{"formula": "LaNdAl6", "sg": "P-6m2", "xc": "DFT-r2SCAN", "mean atomic volume [Å^3/atom]": 21.8}
{"formula": "NaCuMgTe2", "sg": "P3m1", "xc": "r2SCAN+rVV10", "mean atomic volume [Å^3/atom]": 26.8}
{"formula": "Cu2OsSc8", "sg": "C2/m", "xc": "DFT-r2SCAN", "mean atomic volume [Å^3/atom]": 20.3}
{"formula": "AsMgNa", "sg": "P4/nmm", "experiment": "volume 23.26 Å³/atom (diffraction)", "xc": "DFT-r2SCAN", "mean atomic volume [Å^3/atom]": 22.9}
{"formula": "ZrCoGe", "sg": "Pnma", "xc": "DFT-r2SCAN", "mean atomic volume [Å^3/atom]": 15.6}
{"formula": "TbBiSe3", "sg": "Pnma", "xc": "r2SCAN+rVV10", "mean atomic volume [Å^3/atom]": 26.2}
{"formula": "gamma-lithium beryllium silicate", "experiment": "Li2BeSiO4 (Pc): volume 8.88 Å³/atom (diffraction)", "xc": "r2SCAN+rVV10", "mean atomic volume [Å^3/atom]": 8.9}
{"formula": "BaLi2S2", "sg": "I4/mmm", "xc": "r2SCAN+rVV10", "mean atomic volume [Å^3/atom]": 20.0}